DFT results

formula & space group & system & functional & remark & result & experimental value \\
\hline
Sc4Nb5C4N5 & P-3m1 & - & DFT (PBEsol) & - & bulk modulus 270 GPa & - \\
monoclinic CaCu$_2$GeSnTe$_4$ & Cm & - & r2SCAN, of the electrons alone, at long wavelengths & - & birefringence Δn 0.750; refractive index (RI) 4.271 & - \\
stishovite (SiO2) & P42/mnm & temperature: 300, bands: hse06, carriers: electrons, doping: 19 & AMSET (r2SCAN's bands fitted to HSE06's, with spin-orbit coupling) & - & AMSET-predicted Seebeck coefficient α at 300 K for 10¹⁹ cm⁻³ electron doping -183 μV K⁻¹; (S²σ)_max (n-type, T = 300 K, AMSET) 6.9 μW/(cm K²); (S²σ)_max along the best-performing axis (n-type, T = 300 K, AMSET) 7.9 μW/(cm K²); ratio of the maximum n-type power factor along the best axis to the worst-axis power factor at the same carrier concentration (AMSET, 300 K) 1.2; maximum figure of merit zT under electron doping at 300 K using an assumed lattice thermal conductivity 0.20 & - \\
orthorhombic LiNRu$_7$ & Amm2 & - & r2SCAN meta-GGA & - & mass per unit volume 10.75 g/cc; energy relative to the most stable decomposition products 63 meV atom⁻¹; E$_{coh}$ 5.65 eV atom⁻¹; density of states at the Fermi energy 0.71 per eV per atom & - \\
orthorhombic NiGe & Pnma & - & r2SCAN meta-GGA & - & V/N 13.3 Å³ per atom & volume = 13.40 Å³/atom (diffraction) \\
tetragonal Fe$_2$Pd(1 0 2) slab & I4/mmm & - & r2SCAN meta-GGA & - & work function φ 4.37 eV & - \\
tetragonal CaLi$_2$S$_4$Sn(1 0 1) slab & I$\bar{4}$2m & - & r2SCAN+rVV10 & - & surface formation energy 0.57 J m-2 & - \\
trigonal Cs$_2$O$_3$Se & P$\bar{3}$m1 & - & r2SCAN meta-GGA & - & mass per unit volume 4.33 g/cc; energy relative to the most stable decomposition products -59 meV atom⁻¹; E$_{coh}$ 3.65 eV atom⁻¹ & - \\
tetragonal Fe$_9$Sn(1 0 0) slab & P4/m & - & r2SCAN meta-GGA & - & work function φ 4.48 eV & - \\
rhombohedral HgIn$_2$Te$_4$ & R3 & - & r2SCAN+rVV10 & - & shear modulus 11 GPa; modulus of elasticity 29 GPa & - \\
rhombohedral O$_8$W$_3$Zn$_2$ & R$\bar{3}$m & - & r2SCAN+U & - & bulk modulus 176 GPa & - \\
tetragonal O$_6$PdSn$_2$ & P4$_2$/mnm & - & DD-r2SCANH with spin-orbit coupling & - & calculated E$_g$ 2.67 eV & - \\
orthorhombic GaKO$_2$ & Pbca & - & r2SCAN meta-GGA & - & V/N 15.1 Å³ per atom & volume = 15.07 Å³/atom (diffraction) \\
hambergite (BBe$_2$HO$_4$) & - & - & r2SCAN, of the electrons alone, at long wavelengths & - & birefringence Δn 0.074; refractive index (RI) 1.594 & size of the birefringence = 0.072 (hambergite, single crystal, at 589 nm, natural mineral), refractive index = 1.59 (hambergite, at 589 nm, mean refractive index) \\
triclinic CaN$_5$OTa$_3$ & P1 & - & HSE06, of the electrons alone, at long wavelengths & - & birefringence Δn 0.200; refractive index (RI) 2.785 & - \\
rhombohedral F$_3$Mo & R32 & temperature: 300 & Boltzmann equation in r2SCAN+U & without scattering by spins & average lattice thermal conductivity at 300 K from the Boltzmann transport equation with r2SCAN+U 4.72 W/m·K; smallest eigenvalue of the κ$_{lat}$ tensor (r2SCAN+U, T = 300 K) 3.23 W/m·K; κ$_{lat}$ anisotropy (most conductive over least conductive direction) at T = 300 K calculated with r2SCAN+U 2.4 & - \\
CaBe2Zn9 & I41/amd & - & r2SCAN with the coupling to phonons & - & Sommerfeld constant γ from r2SCAN 5.93 mJ/(mol K²) & - \\
trigonal B$_4$C$_3$ScZr$_4$ & P3m1 & - & r2SCAN meta-GGA & - & r2SCAN electron-phonon resistivity at 300 K in the lowest-resistivity direction 39.63 micro-ohm cm & - \\
monoclinic CrGe$_2$Li$_6$Mg$_3$O$_{12}$ & Pm & - & r2SCAN+U & without LO-TO splitting & highest-frequency Γ mode without LO–TO splitting 789 cm-1 & - \\
orthorhombic ordered Sr$_{0.5}$Ca$_{0.5}$SnO$_3$(0 1 0) slab & Pmc2$_1$ & - & r2SCAN meta-GGA & - & surface formation energy 1.36 J m-2 & - \\
rhombohedral InScSe$_2$ & R$\bar{3}$m & - & r2SCAN+rVV10, without spin-orbit coupling, over all directions & - & electron band mass 0.94 m₀ & - \\
In6Ga2SeS7 & P1 & - & DD-r2SCANH with spin-orbit coupling & - & calculated E$_g$ 2.33 eV & - \\
monoclinic F$_5$Hg$_2$Te & C2 & - & r2SCAN+rVV10 & - & V/N 19.3 Å³ per atom & - \\
MnFe6Co2 & C2/m & (13-2) surface & r2SCAN meta-GGA & - & work function φ 4.13 eV & - \\
triclinic ordered SbBr$_{2.5}$Cl$_{0.5}$ & P1 & - & r2SCAN+rVV10 & - & V/N 35.9 Å³ per atom & - \\
rhombohedral MgNiO$_3$ & R$\bar{3}$ & - & r2SCAN+U & - & mass per unit volume 4.68 g/cc & - \\
rhombohedral Li$_3$Sb$_3$SeSnTe$_6$ & R3 & - & r2SCAN meta-GGA & - & shear modulus 14 GPa; modulus of elasticity 35 GPa & - \\
CrNbO4 & I41md & temperature: 600 & Boltzmann equation in r2SCAN+U & without scattering by spins & isotropically averaged lattice contribution to the thermal conductivity at 600 K (DFT+U, r2SCAN functional) 4.90 W/m·K; κ$_{lat}$ along the lowest-conductivity axis (T = 600 K, BTE, r²SCAN+U) 4.63 W/m·K; κ$_{lat}$ anisotropy ratio (max/min) at 600 K from BTE calculations using r2SCAN with a Hubbard U correction 1.16 & - \\
hexagonal LaNb$_3$S$_6$ & P6$_3$22 & temperature: 900, bands: hse06, carriers: holes, doping: 19 & AMSET without the carriers' screening of phonons (r2SCAN's bands fitted to HSE06's, with spin-orbit coupling) & - & thermoelectric power from AMSET for 10¹⁹ holes/cm³ at 900 K 445 μV K⁻¹; p-type PF_max (AMSET, 900 K) 19.7 μW/(cm K²); AMSET best-axis power factor S²σ at optimal hole doping at 900 K 27.8 μW/(cm K²); AMSET p-type PF_best/PF_worst at 900 K and the optimal doping for the best axis 7.6; ZT_max (p-type, T = 900 K, κ$_{ph}$ assumed) 0.96 & - \\
monoclinic O$_8$Sn$_3$Ti(1 3 0) slab & Pc & - & r2SCAN meta-GGA & - & surface formation energy 1.38 J m-2 & - \\
triclinic Mo$_4$O$_{14}$Zr & P$\bar{1}$ & - & rev-vdW-DF2 & - & magnetic moment 0.00 μB/atom & - \\
hexagonal Cs$_3$GaLiSb$_3$Zn & P$\bar{6}$ & - & r2SCAN+rVV10 & - & mass per unit volume 4.58 g/cc; energy relative to the most stable decomposition products 22 meV atom⁻¹; E$_{coh}$ 2.46 eV atom⁻¹ & - \\